DFT results

formula & space group & lab value & functional & result \\
\hline
LiLuSn2Se4 & Cmmm & - & r2SCAN+rVV10 & ΔH$_{f}$ -1.14 eV/atom \\
monoclinic BaNiF$_{5}$ & C2/m, #12 & - & r2SCAN+U & net spin moment 0.00 Bohr magnetons per atom \\
cubic RhAsO & P2$_{1}$3, #198 & - & r2SCAN+rVV10 & principal EFG component V$_{zz}$ at As 24.59 10²¹ V/m²; EFG asymmetry parameter η at As 0.00; ν$_{NQR}$(⁷⁵As) 92.47 MHz; nuclear quadrupole coupling constant (NQCC) of ⁷⁵As 184.93 MHz \\
hexagonal Rh$_{6}$BeAs$_{4}$ & P$\bar{6}$m2, #187 & - & r²SCAN & net spin moment 0.00 Bohr magnetons per atom \\
Ruddlesden-Popper Ba$_{2}$PbO$_{4}$ & I4/mmm, #139 & band gap = 1.45 eV (powder, diffuse reflectance) & HSE & calculated band gap 2.43 eV \\
cubic ThB$_{12}$ & Fm$\bar{3}$m, #225 & - & r²SCAN & majority-minus-minority spin polarisation of the current 0.0 %; minimum plasma energy ħω_p over all directions 5.89 eV; largest plasma energy ħω_p along any direction 5.89 eV; product of bulk resistivity and electron mean free path 13.9 10⁻¹⁶ Ω m²; minimum ρλ over the transport axes 13.9 10⁻¹⁶ Ω m²; product of bulk resistivity and mean free path along the least favourable axis 13.9 10⁻¹⁶ Ω m² \\
monoclinic ZnTeO$_{3}$ & P2$_{1}$/c, #14 & - & r²SCAN & ω$_{max}$(Γ) without LO-TO splitting 795 cm⁻¹; frequency of the most intense Raman mode in the 700–1400 cm⁻¹ range 784 cm⁻¹; absolute Raman efficiency of the dominant line in the 700–1400 cm⁻¹ window 524.5 10⁻⁹ per cm and steradian; total Raman scattering efficiency in the 700–1400 cm⁻¹ range (excluding LO modes) 555.1 10⁻⁹ per cm and steradian; integrated intensity of the strongest Raman peak between 700 and 1400 cm⁻¹ relative to the whole spectrum 28 % \\
cubic LiNbRhTl & F$\bar{4}$3m, #216 & - & r²SCAN & clamped-ion dielectric permittivity ε(∞) 25.35; lowest zone-centre optical mode frequency 151 cm⁻¹; ω$_{max}$(Γ) with LO–TO splitting 394 cm⁻¹ \\
monoclinic Ca$_{2}$MgWO$_{6}$ & P2$_{1}$/c, #14 & - & r²SCAN & electronic contribution to the dielectric constant from r2SCAN 4.08 \\
SrPbS2 & R-3m & - & r2SCAN+rVV10 & mass per unit volume 5.54 g cm⁻³; energy relative to competing phases 25 meV/atom; cohesive energy 4.37 eV/atom \\
tetragonal DyS$_{2}$ & P4/nmm, #129 & - & r2SCAN, for the best-conducting or the mean polarisation & lowest plasmon excitation energy (polarization-averaged or polarized along the best-conducting direction) 2.55 eV \\
cubic Ta$_{2}$TcMn & Fm$\bar{3}$m, #225 & - & r²SCAN & mass per unit volume 14.16 g cm⁻³; energy relative to competing phases 33 meV/atom; cohesive energy 6.67 eV/atom; density of states at the Fermi level 0.26 per eV per atom \\